- CaAlO(BO3) in Ccc2: r²SCAN volume per atom 13 Å3/atom [measured: volume = 12.89 Å³/atom (diffraction)]
- Ti5Ni3 in P4/mmm: r2SCAN+rVV10 volume per atom 14 Å3/atom
- Mn2GaC MAX phase: r²SCAN volume per atom 11 Å3/atom
- Sr2Ti3O8 in C2/m: r²SCAN volume per atom 13 Å3/atom
- YCo3B2 in P6/mmm: r²SCAN volume per atom 11 Å3/atom [measured: volume = 11.01 Å³/atom (diffraction)]
- ThSi2-type YSi2: r²SCAN volume per atom 19 Å3/atom [measured: YSi2 (P6/mmm): volume = 17.71 Å³/atom (diffraction)]
- La4Ir6O19 in I23: r²SCAN volume per atom 13 Å3/atom
- Ni2FeO2(BO3) ludwigite: r2SCAN+U volume per atom 9 Å3/atom [measured: volume = 9.38 Å³/atom (diffraction)]